{"compound": "WMoTe2S2", "system": "two-dimensional (2D) nanosheet", "method": "rSCAN", "calculated VBM–CBM gap [eV]": 0.00}
{"compound": "Al2PAs", "space_group": "R3m", "method": "GW (G₀W₀@PBE)", "calculated VBM–CBM gap [eV]": 2.00}
{"compound": "CaF2", "space_group": "Pnma", "system": "(010) surface, 5.5 Å film", "method": "PBE", "calculated VBM–CBM gap [eV]": 6.75, "measured": "bulk CaF2 (Fm-3m): band gap 12.0 eV"}
{"compound": "Li2SnN2 (11-20) surface", "space_group": "P-3m1", "system": "9.8 Å film", "method": "r²SCAN", "calculated VBM–CBM gap [eV]": 1.10}